1. CoPtPdNi (space group Cmmm), +1.5% uniaxial strain along [001], other dimensions held: PBE average distance from each atom to its closest neighbor 2.572 Å, shortest Pd–neighbor distance in the first coordination shell 2.582 Å, longest Pd bond length in the first coordination shell 2.801 Å
2. cupric oxide (CuO) (space group P42/mmc), at 2 GPa: vdW-DF-cx density of states within about 0.2 eV of the Fermi energy 0.566 states/eV per atom, mean Fermi velocity ⟨vF⟩ 2.918 10⁵ m/s
3. wurtzite-derived orthorhombic zinc tin nitride (space group Pna21): SCAN calculated minimum direct band gap 0.333 eV
4. InBCO, 2D sheet: AM05 calculated band gap 0.73 eV
5. CoNiSe2 (space group P-3m1): MACE-MPA-0 (machine-learned potential) cell volume per atom 15.4 Å³/atom
6. Co2PtPd (space group Cmmm), spins alternating (010) planes: PBE magnetic moment 0.00 μB/atom
7. Sr2ZrHfO6 (space group P4/mmm): PBE enthalpy of formation -3.32 eV per atom
8. L10-ordered iron palladium, at 10 GPa: r²SCAN density of states within about 0.2 eV of the Fermi energy 0.572 states/eV per atom, mean Fermi velocity ⟨vF⟩ 5.322 10⁵ m/s, spin polarization near EF -55.76 %, highest spin moment of any atom 3.167 Bohr magnetons; vs expt.: FePd (P4/mmm) at ambient pressure: ordered moment 3.01 μB (for Fe, extrapolated from room temperature to 0 K, by neutron diffraction)
9. YSc2Ga2N5 (space group R3m), on the lattice of YSc2In2N5: PBEsol average distance from each atom to its closest neighbor 2.284 Å, avg. NN distance at the Ga site (6 neighbors) 2.269 Å
10. W (space group Im-3m): LAK second-order elastic constant C44 149.0 GPa, Poisson's ratio (Voigt–Reuss–Hill average) 0.281, polycrystalline P-wave velocity 5.258 km/s, polycrystalline shear wave velocity 2.903 km/s, Debye temperature ΘD from the average sound velocity 378.4 K; vs expt.: C44 151.4 GPa (bcc, single crystal, 298 K), Poisson's ratio 0.28 (bulk), longitudinal speed of sound 5410 m/s, or 5.41 km/s, transverse speed of sound 2.89 km/s (polycrystal, 295 K), Debye temperature 315 K (average value)
11. MgZn3O4 (space group Pmm2): revPBE calculated band gap 1.38 eV; vs expt.: MgZn3O4 (alloy, P63mc): band gap 3.83 eV (film, optical absorption)
12. BaSrHf2O6 (space group Fm-3m): HSE03 calculated minimum direct band gap 4.932 eV
13. GeAs2S2Te2 (space group Cm): LDA calculated band gap 0.00 eV
14. KTlAl2F8 (space group Cmmm): PET-OMat-S (machine-learned potential) cell volume per atom 14.2 Å³/atom
15. Pb2P2S7 (space group C2), +1% uniaxial strain along [001]: PBEsol (remark: doubtful) effective mass of electrons 1.03 m_0
16. Ge3Si3N8 (space group Pm), +3% biaxial strain in the (100) plane: PET-MAD-S 1.6+D3(BJ) (machine-learned potential) cell volume per atom 11.6 Å³/atom
17. SiO2 (space group P6222): PBEsol static dielectric constant 4.6; vs expt.: SiO2 (amorphous, vitreous silica): static permittivity 4
18. AgPbN (space group P63mc): SCAN (remark: doubtful: it includes the strain energy of another functional's geometry) enthalpy of formation 0.70 eV per atom
19. Ge5Si (space group P3m1), -2% biaxial strain in the (0001) plane: RPBE calculated minimum direct band gap 0.469 eV
20. SnSi4Ge5 (space group Cm), +4.5% uniaxial strain along [001]: GFN1-xTB (tight binding) cell volume per atom 24.5 Å³/atom
21. Mg2CdPb (space group Pmm2), -3% biaxial strain in the (100) plane, other dimensions held: MACE-MPA-0 (machine-learned potential) energy difference ΔE with respect to the unstrained lattice 11.51 meV/atom, ⟨σ∥⟩ (tension positive) -2.691 GPa
22. HfWC2 (space group P4/mmm), on the lattice of HfTaC2: PBE+SOC calculated band gap 0.00 eV
23. Cs2KInI6 (space group Fm-3m): r²SCAN (remark: doubtful) hole conductivity effective mass (directional harmonic mean) 1.225 m_0
24. MgCo5O6 (space group P3m1), at 8 GPa: vdW-DF-C09 magnetic moment 1.14 μB/atom
25. ZnSn3O4 (space group I4mm), +2% uniaxial strain along [001], other dimensions held: PBE+D3(BJ) average distance from each atom to its closest neighbor 2.102 Å, shortest Zn–neighbor distance in the first coordination shell 2.020 Å, longest Zn bond length in the first coordination shell 2.020 Å
26. Nb4CN3 (space group Pm), -0.5% biaxial strain in the (100) plane: PBE longest C bond length in the first coordination shell 2.549 Å, out-of-plane strain normal to (100) 0.728 %
27. HfZrSe4, 2D sheet, +2% biaxial strain in its plane: HSE06@PBE electron affinity 4.64 eV
28. Ge3Si (space group R-3m), +0.5% biaxial strain in the (0001) plane: PBE (remark: doubtful: the gap is so narrow that the bands may be inverted) hole conductivity effective mass (directional harmonic mean) 0.043 m_0
29. wurtzite beryllium oxide (space group P63mc), +0.8% uniaxial strain along [0001]: PBEsol energy difference ΔE with respect to the unstrained lattice 0.541 meV/atom, stress along the uniaxial loading direction (positive for tension) 3.537 GPa
30. Mg2YCAs (space group P4mm): PBEsol (remark: doubtful: it relaxed to a cell whose proportions differ from the given one's by over 8%; without LO-TO splitting) highest phonon wavenumber at q = 0 (without LO–TO splitting) 625 cm⁻¹
31. Sr2NiTeO6 (space group I4/m): PW91+U (remark: not the ground state) magnetic moment 0.20 μB/atom
32. Cs2FeS2 (space group Ibam): PET-OMat-S (machine-learned potential) (remark: without LO-TO splitting) highest phonon wavenumber at q = 0 (without LO–TO splitting) 297 cm⁻¹